InGaAl4Sb6 in P3m1, +1.6% biaxial strain in the (0001) plane
functional: RPBE
remark: doubtful: the gap is so narrow that the bands may be crossed or inverted
calculated smallest direct gap: 0.141 eV

Ta2S5 in C2/m
functional: LAK
calculated smallest direct gap: 0.553 eV

ordered MgS₀.₆Se₀.₄ in #119
functional: r²SCAN
calculated smallest direct gap: 3.583 eV

monoclinic ZrO₂ in #14, (010) biaxial strain, ε_∥ = -2.25%, ε_⊥ = 0
functional: HSE06@PBE
calculated smallest direct gap: 6.048 eV
measured: unstrained ZrO2 (monoclinic, P21/c): smallest direct gap 5.3 eV (electron energy loss spectroscopy)